At the hybrid DFT (HSE06) level, an Al₄Ni₂Co(0001) slab [R3̄m] (19.4 Å thick film) shows a density of electronic states g(E) within roughly 0.2 eV on either side of the Fermi level of 0.129 states/eV per atom.
At the DFT-PBEsol level, the (001) surface of Hf4NbN5 [I4/m] (9.0 Å film) shows a density of electronic states g(E) within roughly 0.2 eV on either side of the Fermi level of 0.394 states/eV per atom.
According to DFT (r2SCAN), a thin (110)-oriented layer of molybdenum(IV) oxide (MoO₂) (thickness of about 10 Å, with substitution of the outermost O by Se) has a density of electronic states g(E) within roughly 0.2 eV on either side of the Fermi level of 0.495 states/eV per atom.
At the DFT (r2SCAN) level, an In₂PtCa₈(0 0 1) slab [C2/m] (20.2 Å thick film) shows a density of electronic states g(E) within roughly 0.2 eV on either side of the Fermi level of 0.879 states/eV per atom.
According to BEEF-vdW, the (101) surface of MoPt [P4/mmm] (9.0 Å film) has a density of electronic states g(E) within roughly 0.2 eV on either side of the Fermi level of 1.054 states/eV per atom.
At the DFT (r2SCAN) level, ZrCaP₂ [R3m] shows a density of electronic states g(E) within roughly 0.2 eV on either side of the Fermi level of 0.149 states/eV per atom.
At the hybrid DFT (HSE06) level, an Al₂Cr₃WC₂(112̄0) slab [P3m1] (7.2 Å thick film) shows a density of electronic states g(E) within roughly 0.2 eV on either side of the Fermi level of 0.189 states/eV per atom, a degree of spin polarisation around EF of -0.38 % and a max. atomic spin moment ms of 2.658 Bohr magnetons.
At the DFT (r2SCAN) level, a Mo₄WSi₃(1 0 1) slab [I4/mcm] (4.4 Å thick film) shows a density of electronic states g(E) within roughly 0.2 eV on either side of the Fermi level of 0.755 states/eV per atom.
At the MVS level, a Hf₃PTe₃(0 1 0) slab [P2₁/m] (9.6 Å thick film) shows a density of electronic states g(E) within roughly 0.2 eV on either side of the Fermi level of 0.390 states/eV per atom.
According to DFT (r2SCAN), W₅V₄ [C2/m] has a density of electronic states g(E) within roughly 0.2 eV on either side of the Fermi level of 0.688 states/eV per atom.
At the DFT (r2SCAN) level, GaZrSe [P4/nmm] shows a density of electronic states g(E) within roughly 0.2 eV on either side of the Fermi level of 0.475 states/eV per atom.
According to hybrid DFT (HSE06), a SnCuNb(0 1 0) slab [Pnma] (3.9 Å thick film) has a density of electronic states g(E) within roughly 0.2 eV on either side of the Fermi level of 0.440 states/eV per atom.
According to DFT (r2SCAN), a USbS(1 0 0) slab [P4/nmm] (4.0 Å thick film) has a density of electronic states g(E) within roughly 0.2 eV on either side of the Fermi level of 0.686 states/eV per atom, a degree of spin polarisation around EF of 93.54 % and a max. atomic spin moment ms of 2.657 Bohr magnetons.
At the DFT (r2SCAN) level, a CuCo₂Nb(1 1 0) slab [Fm3̄m] (8.2 Å thick film) shows a density of electronic states g(E) within roughly 0.2 eV on either side of the Fermi level of 0.759 states/eV per atom.
At the rev-vdW-DF2 level, a Ni₂YbGe₂(1 0 0) slab [I4/mmm] (4.0 Å thick film) (remark: doubtful) shows a density of electronic states g(E) within roughly 0.2 eV on either side of the Fermi level of 0.700 states/eV per atom.
At the r2SCAN+SOC level, Ru2Rh3Pt4 [C2/m] shows a density of electronic states g(E) within roughly 0.2 eV on either side of the Fermi level of 1.197 states/eV per atom.
According to SCAN+rVV10, NiAuSn2 [Pmmn] has a density of electronic states g(E) within roughly 0.2 eV on either side of the Fermi level of 0.408 states/eV per atom.
At the DFT-PBEsol level, a Fe₂Sc₃Mg(1 1 0) slab [P4/mmm] (11.0 Å thick film) shows a density of electronic states g(E) within roughly 0.2 eV on either side of the Fermi level of 1.117 states/eV per atom, a degree of spin polarisation around EF of -29.67 % and a max. atomic spin moment ms of 1.867 Bohr magnetons.
According to hybrid DFT (HSE06), the (110) surface of Nb5Ru3 [P4/mmm] (6.7 Å film) has a density of electronic states g(E) within roughly 0.2 eV on either side of the Fermi level of 0.654 states/eV per atom.
At the DFT (r2SCAN) level, rock-salt neptunium monoselenide shows a density of electronic states g(E) within roughly 0.2 eV on either side of the Fermi level of 2.092 states/eV per atom, an avg. Fermi velocity vF of 1.375 10⁵ m/s, a degree of spin polarisation around EF of 80.47 % and a max. atomic spin moment ms of 3.873 Bohr magnetons. When NpSe (Fm-3m) is measured, the ordered moment is 1.3 μB (for Np).
At the HSEsol level, the (001) surface of Pt4Cu5Al [P-1] (11.5 Å film) shows a density of electronic states g(E) within roughly 0.2 eV on either side of the Fermi level of 0.253 states/eV per atom.
According to r2SCAN+SOC, the (110) surface of Pd5Sn [Cmme] (6.8 Å film) has a density of electronic states g(E) within roughly 0.2 eV on either side of the Fermi level of 0.846 states/eV per atom.
According to hybrid DFT (HSE06), a thin (110)-oriented layer of BiAuPd₂ (thickness of about 9 Å, with substitution of the outermost Au by Pt) (remark: doubtful) has a density of electronic states g(E) within roughly 0.2 eV on either side of the Fermi level of 0.344 states/eV per atom.
According to DFT-PBEsol, a Ga₂Cu₃Mg(101̄0) slab [P6₃/mmc] (10.8 Å thick film) has a density of electronic states g(E) within roughly 0.2 eV on either side of the Fermi level of 0.309 states/eV per atom.